Simulation summary

When ZrNiZnAl (P-6m2) is calculated with SevenNet-0 (machine-learned potential) (remark: without LO-TO splitting), the highest zone-center phonon is 304 cm⁻¹.
We ran DFT-PBEsol on GaGd3O (Pm-3m, No. 221) (-1.2% axial strain in the [001] direction) (remark: not the ground state; without LO-TO splitting) and found that its highest zone-center phonon is 445 cm⁻¹.
We ran DFT-r2SCAN on Ba2BiKO5 (Immm, No. 71) ((010) in-plane biaxial strain of -2%) (remark: without LO-TO splitting) and found that its highest zone-center phonon is 616 cm⁻¹.
We ran MACE-MPA-0 (machine-learned potential) on C15 GdNi2 (remark: without LO-TO splitting) and found that its highest zone-center phonon is 222 cm⁻¹.
We ran DFT-r2SCAN on ordered Ta0.5Nb0.5Al3 (P4/mmm, No. 123) (remark: without LO-TO splitting) and found that its highest zone-center phonon is 350 cm⁻¹.
When HfMoSe2Te2 (P-3m1, No. 164) (fixed HfZrSe2Te2 cell) is calculated with optB88-vdW (remark: without LO-TO splitting), the highest zone-center phonon is 217 cm⁻¹.
We ran HISS on Ca2GaPdRh (Imm2, No. 44) (remark: without LO-TO splitting) and found that its highest zone-center phonon is 247 cm⁻¹.
We ran PET-OMAD-S (machine-learned potential) on N3Nb3SbTa (Cm, No. 8) (remark: without LO-TO splitting) and found that its highest zone-center phonon is 627 cm⁻¹.
When O3Sc2 (R-3, No. 148) (fixed In2O3 cell) is calculated with DFT-PBEsol (remark: without LO-TO splitting), the highest zone-center phonon is 556 cm⁻¹. In the lab, unstrained O3Sc2 (Ia-3) shows a highest zone-centre phonon of 669 cm⁻¹ (powder, Raman).
We ran SevenNet-l3i5+D3(BJ) (machine-learned potential) on Sb2Se2Te (R3m, No. 160) (-1.2% axial strain in the [1-100] direction) (remark: without LO-TO splitting) and found that its highest zone-center phonon is 193 cm⁻¹.
When CdCu2GeS2Te2 (Fmm2, No. 42) is calculated with SevenNet-l3i5 (machine-learned potential) (remark: without LO-TO splitting), the highest zone-center phonon is 284 cm⁻¹.
We ran DFT-r2SCAN on GaHf2O (R3m, No. 160) (remark: without LO-TO splitting) and found that its highest zone-center phonon is 444 cm⁻¹.